{"compound": "Cs3AlF6", "space_group": "#87", "method": "r2SCAN meta-GGA", "average volume per atom [Å3/atom]": 19.9, "measured": "Cs3AlF6 (Fm-3m): volume 20.26 Å³/atom (diffraction)"}
{"compound": "Hf2TaWC4", "space_group": "C2/m", "method": "DFT (PBEsol)", "electronic density of states near the Fermi level (within about 0.2 eV) [states/eV per atom]": 0.308}
{"compound": "NaBa2Fe2N3", "space_group": "#15", "method": "r2SCAN meta-GGA", "remark": "doubtful", "directional harmonic mean hole mass ⟨1/mh*⟩⁻¹ [m_e]": 0.976}
{"compound": "Zr3Se2Te4", "space_group": "#164", "method": "DFT-LDA", "average volume per atom [Å3/atom]": 26.8}